Ba2InO3F (P4/nmm): theory against experiment

Band gap. Experiment gives 4.28 eV (powder, diffuse reflectance). Calculations give 4.51 eV with HISS, 3.73 eV with HSEsol, 4.37 eV with an optimally tuned hybrid with spin-orbit coupling, 4.17 eV with GW (G0W0@HSE06), 2.11 eV with DFT (LDA), 2.83 eV with DFT-r2SCAN, 2.22 eV with AM05, 2.88 eV with r²SCAN+D3(BJ), 2.25 eV with WC, 4.23 eV with GW (G0W0@r²SCAN), 4.31 eV with PBE0, 3.07 eV with LAK, 3.62 eV with DFT-HSE06 and 2.26 eV with DFT-PBEsol.